At the rMS-RPBEl level, Pt(Sn) in D019 SnTi3 (P63/mmc, no. 194) (substitution level 1/6) shows a mean density of states in a window of roughly ±0.4 eV centred on EF of 1.156 states/eV per atom.

According to HSE06, Ge(Sn) (site 2 of 3) in Sn4AgPt3La2 (P-4m2, no. 115) (substitution level 1/16) has a mean density of states in a window of roughly ±0.4 eV centred on EF of 0.354 states/eV per atom.

At the rev-vdW-DF2 level, a neutral W-on-Hf antisite in Hf2WGa2 (P4/mbm) (30-atom cell) shows a mean density of states in a window of roughly ±0.4 eV centred on EF of 0.506 states/eV per atom.

At the vdW-DF3-opt2 level, Se(Sn)[0] (site 3 of 3) in Sn3TaS7Se (P3m1, no. 156) (periodic cell with 36 atoms) shows a mean density of states in a window of roughly ±0.4 eV centred on EF of 0.213 states/eV per atom.

At the r²SCAN+SOC level, Sc4Pt2AuAg (R-3m) shows a mean density of states in a window of roughly ±0.4 eV centred on EF of 0.645 states/eV per atom.

At the PBEsol level, Pd substituting for Pt in PtNi3CuAl3 (P4mm) (1 in 4) shows a mean density of states in a window of roughly ±0.4 eV centred on EF of 0.426 states/eV per atom.

According to PBEsol, Al(Si) (next to 6 Si) in ordered Ge0.125Si0.875 (R-3m, no. 166) (substitution level 1/28) has a mean density of states in a window of roughly ±0.4 eV centred on EF of 0.484 states/eV per atom.

According to HSE06, Sn(Ti) (site 1 of 6) in V2Ti6CN3 (Cm, no. 8) (substitution level 1/18) has a mean density of states in a window of roughly ±0.4 eV centred on EF of 0.423 states/eV per atom.

At the vdW-DF3-opt2 level, Y6AsN2S2 (C2/m, no. 12) shows a mean density of states in a window of roughly ±0.4 eV centred on EF of 0.386 states/eV per atom.

According to PBEsol, Co7Mn (Fm-3m, no. 225) has a mean density of states in a window of roughly ±0.4 eV centred on EF of 1.444 states/eV per atom, a spin polarisation of the electronic states near the Fermi level of -14.04 % and a max. atomic spin moment ms of 1.922 μB.

According to HSE06, Cu2RhTa (I-4m2, no. 119) has a mean density of states in a window of roughly ±0.4 eV centred on EF of 0.461 states/eV per atom.

According to HSE06, Sc4C2STe (Amm2) has a mean density of states in a window of roughly ±0.4 eV centred on EF of 0.150 states/eV per atom.

According to r2SCAN, Ir(Co) (12-fold site) in Co9YLa2 (C2/m, no. 12) (substitution level 1/27) has a mean density of states in a window of roughly ±0.4 eV centred on EF of 0.824 states/eV per atom, a spin polarisation of the electronic states near the Fermi level of -48.57 %, a total spin moment per cell of 35.36 μB and a max. atomic spin moment ms of 1.896 μB.

At the r²SCAN+SOC level, Ag(Pd)[0] in AgPdSc (Cmcm, no. 63) (periodic cell with 36 atoms) shows a mean density of states in a window of roughly ±0.4 eV centred on EF of 0.462 states/eV per atom.

According to r2SCAN, double perovskite WCoBa2O6 has a mean density of states in a window of roughly ±0.4 eV centred on EF of 0.322 states/eV per atom, a spin polarisation of the electronic states near the Fermi level of -99.89 % and a max. atomic spin moment ms of 2.696 μB. Experimentally, it has an ordered moment of 2 μB (cubic double perovskite, rock-salt ordered, powder, for Co, 2 K, neutron diffraction).

At the r2SCAN level, Co4Ir4Zr3HfSc4 (P-43m, no. 215) shows a mean density of states in a window of roughly ±0.4 eV centred on EF of 0.361 states/eV per atom, a spin polarisation of the electronic states near the Fermi level of 56.49 % and a max. atomic spin moment ms of 1.472 μB.

According to r2SCAN, Ga(Sn)[0] in SnGa2La5 (I4/mcm, no. 140) (periodic cell with 32 atoms) has a mean density of states in a window of roughly ±0.4 eV centred on EF of 0.982 states/eV per atom.

At the WC level, Y(La) in Sn2In3IrLa3 (P-62m, no. 189) (16.7% Y doping) shows a mean density of states in a window of roughly ±0.4 eV centred on EF of 0.429 states/eV per atom.

At the HSE06 level, V(As)[0] in AlTi6As2 (P31m, no. 157) (periodic cell with 27 atoms) shows a mean density of states in a window of roughly ±0.4 eV centred on EF of 0.522 states/eV per atom.

At the rVV10 level, Y substituting for Pt in 1T-PtSe2 (P-3m1) (1 in 9) shows a mean density of states in a window of roughly ±0.4 eV centred on EF of 0.288 states/eV per atom.

According to HISS, Li(Au) (site 1 of 2) in AgAu3 (I4/mmm, no. 139) (substitution level 1/24) has a mean density of states in a window of roughly ±0.4 eV centred on EF of 0.227 states/eV per atom.

At the LDA level, ordered ScSe0.5S0.5 (P63/mmc, no. 194) shows a mean density of states in a window of roughly ±0.4 eV centred on EF of 0.405 states/eV per atom.

At the r2SCAN level, Zn(Sc)[0] in ZnNiRhSc (F-43m, no. 216) (periodic cell with 32 atoms) shows a mean density of states in a window of roughly ±0.4 eV centred on EF of 0.378 states/eV per atom.

According to mBEEF, Ti(Mo)[0] in MoTi3C4 (R-3m, no. 166) (periodic cell with 32 atoms) has a mean density of states in a window of roughly ±0.4 eV centred on EF of 0.243 states/eV per atom.

At the LDA level, Co4Ir3 (P-1, no. 2) shows a mean density of states in a window of roughly ±0.4 eV centred on EF of 1.454 states/eV per atom, a spin polarisation of the electronic states near the Fermi level of -2.83 % and a max. atomic spin moment ms of 1.180 μB.

At the HSE06 level, Ag8As (I4/mmm) shows a mean density of states in a window of roughly ±0.4 eV centred on EF of 0.252 states/eV per atom.

At the r2SCAN level, Al substituting for Ga (site 1 of 3) in Zr3Ga5 (Cmcm) (1 in 20) shows a mean density of states in a window of roughly ±0.4 eV centred on EF of 0.348 states/eV per atom.

According to r2SCAN, Sb(Pd) (4-fold site) in Pd2Si (P31m, no. 157) (substitution level 1/18) has a mean density of states in a window of roughly ±0.4 eV centred on EF of 0.269 states/eV per atom.

According to HSE03, Ti(Hf) in Nb3Ta3Hf2C8 (C2/m, no. 12) (substitution level 1/4) has a mean density of states in a window of roughly ±0.4 eV centred on EF of 0.276 states/eV per atom.

According to HISS, W(Ti) (14-fold site) in AlInCu2Pt2Ti2 (P-4m2, no. 115) (substitution level 1/8) (remark: doubtful) has a mean density of states in a window of roughly ±0.4 eV centred on EF of 0.201 states/eV per atom.

According to LDA, VPt12Pd3 (P4/mmm) has a mean density of states in a window of roughly ±0.4 eV centred on EF of 1.363 states/eV per atom.

At the HSE06 level, Pt2WGe3 (Pmc21, no. 26) shows a mean density of states in a window of roughly ±0.4 eV centred on EF of 0.172 states/eV per atom.